{"compound": "MoGe", "space_group": "Cmcm", "method": "DFT (r2SCAN)", "electrical resistivity at 300 K [μΩ·cm]": 28.1}
{"compound": "Lu3MgO", "space_group": "#221", "method": "DFT (PBEsol)", "electrical resistivity at 300 K [μΩ·cm]": 29.7}
{"compound": "ordered Zr0.5Ti0.5NbN", "space_group": "#6", "system": "on the lattice of ZrTiMo2N2", "method": "DFT (PBEsol)", "electrical resistivity at 300 K [μΩ·cm]": 28.7}
{"compound": "fcc Al", "system": "-1.2% uniaxial strain along [111]", "lab value": "unstrained Al (Fm-3m): resistivity = 2.65 μΩ cm (293 K)", "method": "DFT (PBEsol)", "electrical resistivity at 300 K [μΩ·cm]": 2.3}
{"compound": "Sc2CuZn3", "space_group": "R-3m", "method": "DFT (r2SCAN)", "remark": "doubtful", "electrical resistivity at 300 K [μΩ·cm]": 26.3}
{"compound": "LaMgNi2", "space_group": "#166", "method": "DFT (r2SCAN)", "electrical resistivity at 300 K [μΩ·cm]": 30.8}
{"compound": "PtRh2Ru3", "space_group": "#156", "method": "DFT (PBEsol)", "electrical resistivity at 300 K [μΩ·cm]": 11.3}
{"compound": "BaYZn2Ge2", "space_group": "P-3m1", "method": "DFT (r2SCAN)", "electrical resistivity at 300 K [μΩ·cm]": 82.2}
{"compound": "AuCaSnZn2", "space_group": "#107", "method": "DFT (r2SCAN)", "electrical resistivity at 300 K [μΩ·cm]": 19.9}
{"compound": "RhAuSn2", "space_group": "P-3m1", "method": "DFT (r2SCAN)", "electrical resistivity at 300 K [μΩ·cm]": 12.2}
{"compound": "ordered Mg0.5Zn0.5Sr", "space_group": "#225", "method": "DFT (r2SCAN)", "electrical resistivity at 300 K [μΩ·cm]": 33.7}
{"compound": "Al2Nb2Ru5Ti", "space_group": "#123", "method": "DFT (r2SCAN)", "electrical resistivity at 300 K [μΩ·cm]": 17.2}
{"compound": "Cu4MgZr", "space_group": "#216", "method": "DFT (r2SCAN)", "electrical resistivity at 300 K [μΩ·cm]": 24.7}
{"compound": "AlSiSr", "space_group": "#129", "method": "DFT (PBEsol)", "electrical resistivity at 300 K [μΩ·cm]": 30.3}
{"compound": "AsBaCu2P", "space_group": "#107", "system": "on the lattice of BaRh2AsP", "method": "DFT (PBEsol)", "electrical resistivity at 300 K [μΩ·cm]": 27.7}
{"compound": "Al2Ni", "space_group": "#164", "method": "DFT (r2SCAN)", "electrical resistivity at 300 K [μΩ·cm]": 6.4}
{"compound": "NbMo2", "space_group": "Fd-3m", "method": "DFT (PBEsol)", "remark": "doubtful", "electrical resistivity at 300 K [μΩ·cm]": 162.3}
{"compound": "Al2Cu2Hf2NiRh", "space_group": "#115", "method": "DFT (r2SCAN)", "electrical resistivity at 300 K [μΩ·cm]": 52.4}
{"compound": "C3N3NbTi5", "space_group": "#99", "method": "DFT (r2SCAN)", "electrical resistivity at 300 K [μΩ·cm]": 25.4}
{"compound": "Au5Ca", "space_group": "#191", "method": "DFT (PBEsol)", "electrical resistivity at 300 K [μΩ·cm]": 11.7}
{"compound": "LaLu2Zn", "space_group": "#99", "system": "on the lattice of LaSc2Zn", "method": "DFT (PBEsol)", "electrical resistivity at 300 K [μΩ·cm]": 59.0}
{"compound": "Au5SbSi", "space_group": "#123", "method": "DFT (r2SCAN)", "electrical resistivity at 300 K [μΩ·cm]": 26.1}
{"compound": "delafossite CoO2Pd", "space_group": "#166", "system": "+3.6% shear strain between [11-20] and [1-100]", "lab value": "unstrained CoO2Pd (R-3m): resistivity = 1070 μΩ cm (single crystal, along c, 300 K)", "method": "DFT (PBEsol)", "electrical resistivity at 300 K [μΩ·cm]": 4.5}
{"compound": "PtTeY2", "space_group": "#166", "method": "DFT (PBEsol)", "electrical resistivity at 300 K [μΩ·cm]": 55.0}
{"compound": "Mo2Ti2V", "space_group": "#166", "method": "DFT (r2SCAN)", "electrical resistivity at 300 K [μΩ·cm]": 56.0}
{"compound": "Au2Cu", "space_group": "#139", "method": "DFT (PBEsol)", "electrical resistivity at 300 K [μΩ·cm]": 3.0}
{"compound": "Ga3LaPd2", "space_group": "#191", "system": "on the lattice of LaCu2Ga3", "method": "DFT (r2SCAN)", "electrical resistivity at 300 K [μΩ·cm]": 18.8}
{"compound": "MoN2Sc3Sn2", "space_group": "#156", "method": "DFT (PBEsol)", "electrical resistivity at 300 K [μΩ·cm]": 24.6}
{"compound": "Y4Ru3In", "space_group": "P4/mmm", "method": "DFT (PBEsol)", "electrical resistivity at 300 K [μΩ·cm]": 15.3}
{"compound": "LaMg2Si2", "space_group": "#139", "method": "DFT (r2SCAN)", "electrical resistivity at 300 K [μΩ·cm]": 22.0}
{"compound": "TaNbW2", "space_group": "Fm-3m", "method": "DFT (PBEsol)", "electrical resistivity at 300 K [μΩ·cm]": 4.6}
{"compound": "AlCa3N", "space_group": "#221", "system": "on the lattice of Ca3GaN", "method": "DFT (r2SCAN)", "electrical resistivity at 300 K [μΩ·cm]": 26.7}